Simulation summary

1. cubic pyrochlore yttrium pyrogermanate: DFT-r2SCAN calculated band gap Eg 4.10 eV
2. ZrTa₃Re₄ (Im3̄m): DFT-r2SCAN calculated band gap Eg 0.00 eV
3. Hf₆ZnAl₂ (I4/mmm): DFT-r2SCAN calculated band gap Eg 0.00 eV
4. PbHfO4 (I41/a): DD-r²SCANH with spin-orbit coupling calculated band gap Eg 3.21 eV
5. MgHf₆B₈C₃ (P3̄m1): r²SCAN+rVV10 calculated band gap Eg 0.00 eV
6. In2TeO6 (P321): DFT-HSE06 calculated band gap Eg 3.09 eV
7. TeO₃ (tellurium trioxide) (R32): DFT-HSE06 calculated band gap Eg 2.35 eV [expt.: TeO3 (VF3-type rhombohedral (phase I, beta-TeO3), R-3c): band gap 3.25 eV (powder)]
8. YMg₂N₂ (P3̄m1): vdW-DF-cx calculated band gap Eg 0.00 eV
9. Ca₂Sb₂O₇ (calcium pyroantimonate) (Imma): G0W0 with spin-orbit coupling calculated band gap Eg 4.57 eV [expt.: optical gap 4.5 eV (from a Tauc plot, at an unstated temperature, by diffuse reflectance, on a powder)]
10. Zr₉O₁₀ (C2): DFT-HSE06 calculated band gap Eg 0.47 eV
11. In₃GaN₄ (I4̄2m): DFT-HSE06 calculated band gap Eg 0.93 eV
12. rock-salt zirconium nitride: DFT-r2SCAN calculated band gap Eg 0.00 eV [expt.: band gap 0 eV (a metal, no gap)]
13. V₂MnFe (Fm3̄m), spin-restricted: DFT-r2SCAN calculated band gap Eg 0.00 eV
14. Hf4Ir2In5 (P2/m): DFT-r2SCAN calculated band gap Eg 0.00 eV
15. MnNb3N3 (Pm-3m): DFT-r2SCAN calculated band gap Eg 0.00 eV
16. Li₃Zn₂Be₈B₃O₁₆ (P4̄): DD-RSH-CAM with spin-orbit coupling calculated band gap Eg 9.59 eV
17. WNiP (P6̄2m): DFT-r2SCAN calculated band gap Eg 0.00 eV
18. LiCa₂YHf₃ZrO₁₂ (P4₁): G0W0 with spin-orbit coupling calculated band gap Eg 6.71 eV
19. Lu₂Hf₂Ti₂Ga₃N₃ (Cmc2₁): DFT-r2SCAN calculated band gap Eg 0.00 eV
20. ErIrB₄ (Pbam): DFT-r2SCAN (remark: 4f levels left out) calculated band gap Eg 0.00 eV
21. mullite-type Bi₂Ga₄O₉: G0W0 with spin-orbit coupling calculated band gap Eg 4.66 eV [expt.: band gap 2.75 eV (powder)]
22. alpha-cristobalite silica (P4₁2₁2): GW (G0W0@r²SCAN) calculated band gap Eg 9.59 eV [expt.: SiO2 (α-quartz, P3121): band gap 8.9 eV]
23. Zn₂SnGeN₄ (Pmn2₁): DFT-r2SCAN calculated band gap Eg 1.03 eV
24. Ca₂PbTiO₆ (R3): DFT-r2SCAN calculated band gap Eg 2.45 eV
25. YCoSi (Pnma): DFT-r2SCAN calculated band gap Eg 0.00 eV
26. BeTiN₂ (Pna2₁): DFT-HSE06 calculated band gap Eg 3.50 eV
27. TlSrInO₄ (P2₁/m): DFT-HSE06 calculated band gap Eg 2.13 eV
28. MgTa₄N₃ (R3̄m): DFT-r2SCAN calculated band gap Eg 0.00 eV
29. SO₂ (sulfur dioxide) (Aea2): r²SCAN+rVV10 calculated band gap Eg 2.81 eV
30. NaY₁₃Mg₄Zr₂Os₂Rh₁₈ (P4/mmm): DFT-r2SCAN calculated band gap Eg 0.00 eV
31. PdTi₂Te₄ (C2/m): DFT-r2SCAN calculated band gap Eg 0.00 eV
32. Mg₂Ru₂Si (C2/c): DFT-r2SCAN calculated band gap Eg 0.00 eV